Calculated properties

Compound & Space group & Case & Theory & Volume [Å³/atom] & expt. \\
\hline
ordered In$_{0.2}$Ga$_{0.8}$N & No. 82 & - & PET-OMAD-S (machine-learned potential) & 12.1 & - \\
MgBe$_{3}$S$_{2}$Te$_{2}$ & No. 38 & - & r2SCAN & 20.5 & - \\
LiScRhSb & F-43m & - & MS2 & 16.3 & - \\
KRhO2 & P-3m1 & - & MACE-MPA-0 (machine-learned potential) & 13.5 & - \\
CaZr$_{2}$Pd$_{2}$ & No. 139 & - & PBEsol & 22.6 & - \\
HfMnGe & No. 189 & - & r2SCAN & 16.6 & - \\
BaSrIn$_{4}$S$_{4}$Se$_{4}$ & No. 21 & at 4 gigapascals & HSE12 & 26.2 & - \\
LiAgSO4 & I-4 & - & PBEsol+D3 & 13.7 & - \\
ScGaAl2N4 & Cmmm & +0.75% uniaxial strain along [100] & r2SCAN & 9.4 & - \\
HfSnS2 & R-3m & - & r2SCAN+SOC & 23.8 & - \\
ZrPd$_{2}$Ga & No. 225 & - & HSE06 & 16.5 & - \\
HfScZnGa & No. 216 & - & r2SCAN & 18.0 & - \\
LiScNiSi & No. 216 & biaxially strained by -1.2% in the (001) plane & Hartree-Fock & 14.0 & - \\
Zn$_{2}$SiO$_{4}$ & No. 65 & - & PBEsol & 9.6 & Zn2SiO4 (R-3): volume 12.42 Å³/atom (diffraction) \\
Zn$_{6}$Te$_{5}$S & No. 8 & biaxially strained by -1% in the (001) plane & rVV10 & 27.4 & - \\
ordered Mg$_{0.5}$Zn$_{0.5}$O & No. 156 & biaxially strained by -2% in the (0001) plane & r2SCAN & 11.6 & - \\